Computed values

hexagonal SrAu₂ (space group P6/mmm, no. 191), -0.5% biaxial strain parallel to (0001) by PET-OMAD-S (machine-learned potential) → volume 24.4 Å³/atom; vs measured: unstrained SrAu2 (Imma): volume 24.15 Å³/atom (diffraction)
NiAs2S6 (space group P-31m) by RPBE → density of states within about 0.2 eV of the Fermi level 0.935 states/eV per atom
trigonal GaAlN₂ (space group P3m1, no. 156), +0.5% biaxial strain parallel to (0001) by GW (G0W0@PBE) → theoretical smallest direct gap 4.107 eV
LaZn2 (space group P6/mmm), +0.75% shear strain between [1-100] and [0001] by DFT (r2SCAN) → density of states within about 0.2 eV of the Fermi level 1.002 states/eV per atom, mean Fermi velocity 3.310 10⁵ m/s, energy relative to the unstrained cell 0.029 meV/atom, shear stress 0.068 GPa
monoclinic Cd₆S₃Se₂Te (space group Cm, no. 8), under uniaxial strain of -0.5% in the [100] direction by DFT (LDA) → volume 26.5 Å³/atom
orthorhombic NiRu₂ (space group Immm, no. 71) by PET-OMat-S (machine-learned potential) → bulk modulus 251 GPa
NaCl-type calcium selenide by DFT-PBE (remark: without LO-TO splitting) → highest zone-center phonon frequency 170 cm-1; vs measured: highest zone-centre phonon 168 cm⁻¹ (single crystal, infrared reflection)
tetragonal TaNbN₂ (space group P4/mmm, no. 123) by DFT (LDA) → mean Fermi velocity 8.675 10⁵ m/s
orthorhombic SrCu₂O₃ (space group Cmmm, no. 65), -3% (001) biaxial strain, out-of-plane dimension fixed by SevenNet-l3i5 (machine-learned potential) → energy relative to the unstrained cell 31.18 meV/atom, mean in-plane stress, positive in tension -13.19 GPa
fluorite calcium fluoride, uniaxially strained by +3% along [001], zero transverse strain by GW (G0W0@PBE) → theoretical smallest direct gap 10.74 eV; vs measured: unstrained CaF2 (Fm-3m): smallest direct gap 12.1 eV (far-UV reflectance)
moissanite-6H (silicon carbide), input structure: variant 2 in space group P63mc by DFT-PBE → energy relative to the P63mc (form 1) structure -0.26 meV/atom
defect chalcopyrite cadmium gallium selenide by PBE+D3 → volume 26.1 Å³/atom; vs measured: volume 25.28 Å³/atom (diffraction)